{"compound": "3R-TaS2", "space_group": "R3m, rhombohedral", "system": "2D slab, number of layers: 3", "lab value": "TaS2 (P63/mmc): work function = 5.6 eV", "method": "optB88-vdW", "workfunction [eV]": 6.24}
{"compound": "rock-salt HfC (1 1 0) surface", "system": "8.1 Å thin film", "lab value": "HfC (Fm-3m): work function = 4.63 eV", "method": "PBE", "workfunction [eV]": 3.62}